At the HSE06 hybrid DFT level, Ag₂ZnSiTe₄ [I-4, No. 82] shows a calculated band gap of 1.56 eV.

According to HSE06 hybrid DFT, ordered Ge₀.₂₅Si₀.₇₅ [C2/m, No. 12] has a calculated band gap of 1.07 eV.

Experimentally, TeO3 (R-3c) has a band gap of 3.25 eV (VF3-type rhombohedral (phase I, beta-TeO3), powder). According to SCAN, beta-TeO₃ has a calculated band gap of 1.88 eV.

According to HSE06 hybrid DFT, CdAl₄As₄S [R3m, No. 160] (-0.75% biaxial strain parallel to (0001)) has a calculated band gap of 2.26 eV.

According to HSE06 hybrid DFT, ZrGeO₄ [I4₁/amd, No. 141] (-0.5% biaxial strain parallel to (001)) has a calculated band gap of 6.32 eV.

At the HSE06 hybrid DFT level, Au₃Ag₃Sn₂ [P-6m2, No. 187] (keeping the Ni₃Ag₃Sn₂ lattice) shows a calculated band gap of 0.00 eV.

At the HSE06 hybrid DFT level, PtNiAl₂ [P4/mmm, No. 123] shows a calculated band gap of 0.00 eV.

At the HISS level, MnZnCl₂ [C2/m, No. 12] (keeping the MnHgCl₂ lattice) shows a calculated band gap of 1.78 eV.

According to DFT-LDA, Ba2Al2O5 [C2/m] has a calculated band gap of 3.60 eV.

At the BEEF-vdW level, Ta₂Nb₅ [R-3m, No. 166] shows a calculated band gap of 0.00 eV.

According to HSE06 hybrid DFT, NiPdZn₅ [P4/mmm, No. 123] has a calculated band gap of 0.00 eV.

Experimentally, Fe (Im-3m) has a band gap of 0 eV (a metal, no gap). According to vdW-DF2, epsilon-Fe has a calculated band gap of 0.00 eV.

At the revTPSS level, Ir₂Si₃ [P-3m1, No. 164] shows a calculated band gap of 0.00 eV.

According to HSE06 hybrid DFT, AgAlSO5 [C2/c] has a calculated band gap of 4.43 eV.

At the LMBJ level, Mg2ScTaO6 [R3] (+1.5% biaxial strain in the (0001) plane, other dimensions held) shows a calculated band gap of 5.75 eV.

According to HSE06 hybrid DFT, Be3ZnSeTe3 [Pm] (-1% biaxial strain in the (100) plane) has a calculated band gap of 2.22 eV.

According to RS-DDH, Sr₂GeO₄ [I4/mmm, No. 139] has a calculated band gap of 5.46 eV.

In the lab, unstrained MgTiO3 (geikielite, R-3) shows a band gap of 3.7 eV. At the GLLB-SC level, ilmenite-type MgTiO₃ (-4.5% strain along the [0001] axis, no transverse cell relaxation) shows a calculated band gap of 5.82 eV.

At the LAK level, SnCd₃SSe₃ [R3m, No. 160] (under 1.5 GPa) shows a calculated band gap of 0.00 eV.

At the HSE06 hybrid DFT level, BaAu2Ga2 [I4/mmm] (+2.25% uniaxial strain along [001]) shows a calculated band gap of 0.00 eV.

At the HSE06 hybrid DFT level, ScCo4Zn [F-43m] (+1.5% uniaxial strain along [111]) shows a calculated band gap of 0.00 eV.

At the HISS level, TiReSeTe3 [P3m1] shows a calculated band gap of 0.00 eV.

At the r2SCAN0 level, RbNa₂AgO₂ [Pnnm, No. 58] shows a calculated band gap of 4.08 eV.

At the DFT (PBEsol) level, IrNi₅ [Cmmm, No. 65] (-1.5% biaxial strain parallel to (010)) shows a calculated band gap of 0.00 eV.